First-principles data

crystal, space group, system, theory, remark, result, experiment
Al₄W, "P1, triclinic", "cobalt substituting for aluminum (site 5 of 7), 1-in-24 replacement", vdW-DF-C09, -, DOS within ~0.4 eV of E_F 0.425 states/eV per atom, -
PdZrSb2, P4/nmm, "(100) surface, 6.3 Å film", HSE12s+SOC, -, E_vac − E_F 4.6 eV, -
Sc2Hf2BiAs, Imma, -, HSE, doubtful: it includes the strain energy of another functional's geometry, ΔH_mix relative to ScHfBi (P4/nmm) and ScHfAs (P4/nmm) 48.71 meV atom⁻¹, -
Ni₅Pt₆P, "Immm, orthorhombic", "(001) face, 11.5 Å thin film", HSE, -, magnetic moment 0.7 Bohr magnetons per atom, -
Na8Mo2N4S3O, P1, -, PET-MAD-S 1.6 (machine-learned potential), -, bulk elastic modulus 32 GPa, -
Ga₂Ca₂Sr, "I4/mmm, tetragonal", -, r²SCAN, -, cell volume per atom 31 A^3/atom, -
post-perovskite MgGeO3, Cmcm, "Si substituting for Mg, 1 in 6", HSE, -, calculated width of the largest electronic gap close to E_F 2.656 eV; calculated occupied-unoccupied gap 1.645 eV, "undoped MgGeO3 (Pbca): optical gap = 5.68 eV (polycrystal, 295 K, diffuse reflectance)"
GaNi₄Pt₄, "I4/mmm, tetragonal", "(100) face, 7.8 Å thin film", GAM, -, DOS within ~0.2 eV of E_F 1.336 states/eV per atom; spin polarization ratio near the Fermi energy -67.54 %; highest spin moment of any atom 0.694 Bohr magnetons, -
CoW₄MoTa₆, "Imm2, orthorhombic", -, r²SCAN, -, bulk elastic modulus 249 GPa, -
vacancy-ordered double perovskite PtCs₂I₆, -, "neutral platinum self-interstitial, supercell of 36 atoms", GGA-PBEsol, -, calculated occupied-unoccupied gap 0.000 eV, -
LuLa₃O₆, "Cm, monoclinic", -, GGA-PBEsol, -, cell volume per atom 15 A^3/atom, -
AlIrFeNb, "F-43m, cubic", "(110) face, 6.4 Å thin film", HISS, -, calculated VBM–CBM gap 0.0 eV, -
AlCa₂F₈, "C2/m, monoclinic", "(100) face, 8.8 Å thin film", WC, -, DOS within ~0.2 eV of E_F 0.943 states/eV per atom, -
ZnCo₄Hf₅, "P4/mmm, tetragonal", "(110) face, 4.4 Å thin film", MACE-MPA-0 (machine-learned potential), -, γ_surf 1.5 J/m², -
Mn3Co, P4/mmm, "Ni substituting for Co, 1 in 8", r²SCAN, doubtful: the cell may not be fully relaxed, energy of substitution 0.3 eV, -
PdIrRu, "P3m1, trigonal", "(11-20) face, 4.1 Å thin film", HSE, doubtful: it includes the strain energy of another functional's geometry, γ_surf 2.6 J/m², -
AlRh₂Mo, "P4/mmm, tetragonal", "(110) face, 4.0 Å thin film", r²SCAN, -, γ_surf 2.5 J/m², -
V3Mo3Sb2, R32, "(10-10) surface, 4.1 Å film", GGA-PBEsol, -, γ_surf 2.0 J/m², -
CaSiSeO₆, "P312, trigonal", -, HSE, -, a-axis lattice constant 4.723 Å; lattice constant c 5.115 Å; density 4.085 g cm⁻³; avg. NN distance r_NN 1.847 Å; mean Si–neighbor distance (6 nearest neighbors) 1.781 Å, -
GaRhV₂, "I4/mmm, tetragonal", -, GGA-PBEsol, -, DOS within ~0.2 eV of E_F 0.699 states/eV per atom; Voigt–Reuss–Hill shear modulus 79.12 GPa; E_VRH 210.8 GPa; elastic tensor component C11 322.8 GPa; elastic tensor component C12 133.6 GPa; elastic tensor component C13 172.1 GPa, -
delta-SnAu, -, "vanadium substituting for gold, 1-in-16 replacement", optB88-vdW, doubtful, DOS within ~0.4 eV of E_F 0.412 states/eV per atom; net spin magnetic moment per cell 3.159 Bohr magnetons, -
NbLaO₄, "P2/c, monoclinic", "(010) face, 17.0 Å thin film", GGA-PBEsol, -, ionization energy 6.8 eV, -
Al₂CuNiCo, "P3m1, trigonal", -, GGA-PBEsol, -, elastic tensor component C33 310.0 GPa; elastic tensor component C44 47.03 GPa; Poisson's ratio (Voigt–Reuss–Hill average) 0.322; longitudinal sound velocity v_l (polycrystalline) 6.167 km/s; polycrystalline shear wave velocity 3.162 km/s; Debye characteristic temperature from elastic data 449.6 K, -
BiCa₂SbO₆, "R-3, rhombohedral", "arsenic substituting for antimony, 1-in-4 replacement", r²SCAN, -, a-axis lattice constant 5.850 Å; lattice constant c 13.95 Å; average distance from the dopant site to its 6 nearest neighbors 1.876 Å; ΔV/V (per-atom volumes) -2.115 %, -